Calculated properties

Crystal & Symmetry & System & Method & Remark & Result & measured \\
\hline
VTiSi$_4$ & Amm2 & - & PBEsol & - & heat of formation -0.5 eV per atom & - \\
ordered InSe$_{0.5}$S$_{0.5}$ & - & freestanding sheet & PBE & without LO-TO splitting & highest phonon wavenumber at q = 0 (without LO–TO splitting) 262 1/cm & - \\
Ni2Cu2N & P4/mmm & - & PBEsol & doubtful & density of states within about 0.2 eV of the Fermi energy 0.662 states/eV per atom; spin polarisation near the Fermi level -32.73 % & - \\
TlBi$_2$ & P6/mmm & - & r2SCAN & - & density of states within about 0.2 eV of the Fermi energy 0.462 states/eV per atom & - \\
Ir4Cd & R-3m & - & PET-OMat-S (machine-learned potential) & - & mean atomic volume 15 A^3/atom & - \\
ordered W$_{0.5}$Mo$_{0.5}$S$_2$ & - & freestanding sheet, +0.8% uniaxial strain along the shortest lattice vector & PET-OMat-S+D3(BJ) (machine-learned potential) & - & elastic strain energy 0.724 meV/atom; σ$_{2D}$ (uniaxial, tensile positive) 0.987 N/m & - \\
NbMnN & I4$_1$md & - & PBEsol & - & mean atomic volume 11 A^3/atom & - \\
ordered SrHf$_{0.5}$Ti$_{0.5}$O$_3$ & I4/m & - & PBEsol & doubtful & conduction-band effective mass 0.77 m_0 & - \\
B$_5$P$_3$Sb$_2$ & R3m & - & PBE0 & - & theoretical E$_g$ 1.5 eV & - \\
CoFe & Cmmm & - & PBEsol & - & magnetic moment per atom 2.2 Bohr magnetons per atom & CoFe (CuZn type, Pm-3m): saturation moment per atom 2.35 μB (0 K, ordered state) \\
WSTe & P6$_3$mc & - & SCAN & doubtful: it includes the strain energy of another functional's geometry & heat of formation -0.4 eV per atom & - \\
YNaOS & P3m1 & - & PBEsol & - & min. optical phonon freq. at Γ (imag. as negative) 94.63 1/cm & - \\
B2 AlCo & - & - & PBE & - & mean atomic volume 12 A^3/atom & - \\
marcasite FeS$_2$ & Pnnm & +1.6% [001] uniaxial strain & PET-MAD-S 1.6+D3(BJ) (machine-learned potential) & without LO-TO splitting & highest phonon wavenumber at q = 0 (without LO–TO splitting) 456 1/cm & unstrained FeS2 (Pnnm): highest zone-centre phonon 455 cm⁻¹ (Raman scattering) \\
ordered Sn$_{0.5}$Ge$_{2.5}$N$_4$ & R$\bar{3}$m & - & PBE & doubtful & hole eff. mass (directional harmonic avg.) 0.837 m_0 & - \\
HfZrAlN3 & P3m1 & - & SevenNet-l3i5 (machine-learned potential) & - & B$_0$ 263 GPa & - \\